{"formula": "MgZnO2", "sg": "R-3m, no. 166", "case": "+1.5% isotropic strain within the (0001) plane", "xc": "rigid-ion Morse (force field)", "ΔE vs. the undeformed cell [meV per atom]": 4.631, "⟨σ∥⟩ (tension positive) [GPa]": 5.195}
{"formula": "Ir2NiAg2Cu7", "sg": "Pmm2, no. 25", "xc": "MACE-MPA-0 (machine-learned potential)", "Hill shear modulus [GPa]": 43.75, "Young's modulus E in the Hill approximation [GPa]": 118.8, "Poisson's ratio (Hill)": 0.358, "polycrystalline longitudinal sound velocity [km s⁻¹]": 4.158, "vt (polycrystal) [km s⁻¹]": 1.957, "θD from the mean sound velocity [K]": 276.3}
{"formula": "brownmillerite Sr2In2O5", "sg": "Ima2, no. 46", "case": "[001] axis strained uniaxially by -2%", "xc": "SevenNet-l3i5 (machine-learned potential)", "ΔE vs. the undeformed cell [meV per atom]": 2.441, "σ (uniaxial, tension positive) [GPa]": -2.389}
{"formula": "TlCl", "sg": "Pm-3m", "observed": "smallest direct gap 3.42 eV", "xc": "DFT-PBEsol", "theoretical minimum direct band gap [eV]": 1.719}
{"formula": "LaY2TiO6", "sg": "P3m1, no. 156", "xc": "MACE-MPA-0 (machine-learned potential)", "atomic volume [A^3/atom]": 13.6}
{"formula": "Ca2TiSiO6", "sg": "P4/mmm, no. 123", "case": "[110] axis strained uniaxially by +1%", "xc": "DFT-PBEsol", "ΔE vs. the undeformed cell [meV per atom]": 0.942, "σ (uniaxial, tension positive) [GPa]": 3.218}
{"formula": "BaPbNb2O6", "sg": "P4/mmm", "xc": "MACE-MPA-0 (machine-learned potential)", "remark": "without LO-TO splitting", "maximum zone-center phonon frequency (no LO-TO splitting) [cm^-1]": 441}
{"formula": "hexagonal close-packed Zr", "observed": "volume 23.28 Å³/atom (diffraction)", "xc": "DFT-PBE", "atomic volume [A^3/atom]": 23.3}
{"formula": "BiAlO3", "sg": "R3m, no. 160", "case": "[11-20] axis strained uniaxially by +0.75%", "xc": "DFT-PBE", "effective mass of electrons [m_0]": 0.32}
{"formula": "NiAs-type NiS", "case": "+1.2% isotropic strain within the (0001) plane", "observed": "unstrained NiS (R3m): highest zone-centre phonon 370 cm⁻¹ (Raman)", "xc": "DFT (LDA)", "remark": "without LO-TO splitting", "maximum zone-center phonon frequency (no LO-TO splitting) [cm^-1]": 306}
{"formula": "MgZn7O8", "sg": "P3m1", "case": "-3% biaxial strain in the (0001) plane, other dimensions held", "xc": "DFT-PBEsol", "directionally averaged hole effective mass (harmonic mean) [m_0]": 0.619, "⟨σ∥⟩ (tension positive) [GPa]": -10.86}
{"formula": "Al3InN4", "sg": "Pm-3m, no. 221", "case": "9 GPa", "xc": "DFT (r2SCAN)", "remark": "doubtful", "directionally averaged hole effective mass (harmonic mean) [m_0]": 0.409}
{"formula": "Bi2Te3", "case": "2D sheet", "xc": "HSE06@PBE", "theoretical electronic band gap [eV]": 1.39}
{"formula": "Ge3SSeTe", "sg": "P3m1, no. 156", "xc": "DFT-PBE", "atomic volume [A^3/atom]": 24.2}
{"formula": "α-NaOH", "sg": "Cmcm", "case": "-4.5% uniaxial strain along [010]", "xc": "DFT-PBE", "remark": "without LO-TO splitting", "maximum zone-center phonon frequency (no LO-TO splitting) [cm^-1]": 3710}
{"formula": "Nb2CN", "sg": "C2/m", "case": "+1.5% uniaxial strain along [100]", "xc": "DFT-PBE", "atomic volume [A^3/atom]": 11.2}
{"formula": "CaIn2C2", "sg": "P2/m, no. 10", "xc": "WC", "compression modulus [GPa]": 78}
{"formula": "SnGeC6", "sg": "P-42m, no. 111", "case": "6 GPa", "xc": "B3LYP", "theoretical minimum direct band gap [eV]": 2.479}
{"formula": "cubic antiperovskite Li3OCl", "case": "+2.25% biaxial strain in (111), no Poisson relaxation", "xc": "DFT (LDA)", "mean high-frequency relative permittivity": 3.218}
{"formula": "MnPS3", "sg": "C2/m", "case": "+1.8% shear strain between [010] and [100]", "observed": "unstrained MnPS3 (C2/m): ordered moment 4.43 μB (for Mn, by neutron diffraction)", "xc": "DFT-PBE", "highest spin moment of any atom [Bohr magnetons]": 4.130}
{"formula": "4H-SiC", "sg": "P63mc", "case": "+2% biaxial strain in the (11-20) plane, other dimensions held", "observed": "unstrained SiC (4H, P63mc): electron mass 0.36 m_e (conductivity)", "xc": "GFN1-xTB (tight binding)", "effective mass of electrons [m_0]": 0.54}
{"formula": "Sc3InAlN5", "sg": "Cm, no. 8", "case": "in the unit cell of Sc3GaAlN5", "xc": "DFT-PBEsol", "lowest zone-centre optic mode frequency (negative when imaginary) [cm^-1]": 146.7, "mean high-frequency relative permittivity": 9.009, "long-wavelength refractive index n∞ averaged over polarisation directions": 3.002}
{"formula": "Sn4SSe7", "sg": "P3m1, no. 156", "case": "in the unit cell of W4SSe7", "xc": "PBE+D3(BJ)", "mean nearest-neighbour (NN) spacing [angstrom]": 2.744, "⟨d⟩ from the Sn site to its 6 NNs [angstrom]": 2.827}
{"formula": "HfZrP2ICl", "case": "sheet", "xc": "rev-vdW-DF2", "theoretical electronic band gap [eV]": 1.10}